First-principles data

Task: estimate the DFT-PBE result for cubic AgSn2 (Fm-3m).
Answer: density of electronic states g(E) within roughly 0.4 eV on either side of the Fermi level 0.495 states/eV per atom

Q: What does SCAN give for a neutral nitrogen-site vacancy (site 2 of 2) in trigonal CNNb2 (P-3m1) (48-atom cell, from the pure elements) (remark: doubtful: it includes the strain energy of another functional's geometry)?
A: The defect formation enthalpy ΔHf is 2.81 eV.

Task: estimate the revPBE result for the (010) surface of Al2GeSiO7 (Cm) (11.8 Å film).
Answer: valence band maximum below the vacuum level 6.97 eV

Q: What does vdW-DF-C09 give for tellurium on the bromine site in orthorhombic ordered AuBr0.5I0.5 (Amm2) (1 in 8)?
A: The density of electronic states g(E) within roughly 0.4 eV on either side of the Fermi level is 0.271 states/eV per atom.

Task: estimate the DFT (LDA) result for SrAgAs (P63/mmc).
Answer: unit cell dimension a 4.445 Å, lattice parameter c 8.166 Å, calculated density 6.428 g cm⁻³, mean NN distance 2.804 Å and shortest interatomic distance d_min 2.566 Å
Measurements on it find a = 4.528, c = 8.294 Å (powder XRD).

Task: estimate the rev-vdW-DF2 result for orthorhombic ordered W0.25Mo0.75S2 (Pmm2) (remark: doubtful).
Answer: electron band mass 0.72 m0

Q: What does DFT-PBE give for lead on the niobium site in orthorhombic ordered Ta0.5Nb0.5C (Pmma) (1 in 8)?
A: The density of electronic states g(E) within roughly 0.4 eV on either side of the Fermi level is 0.404 states/eV per atom.

Q: What does WC give for a (010)-oriented surface of orthorhombic titanium monosilicide (Cmmm) (4.1 Å film) (remark: doubtful: it includes the strain energy of another functional's geometry)?
A: The specific surface energy is 1.33 J m-2.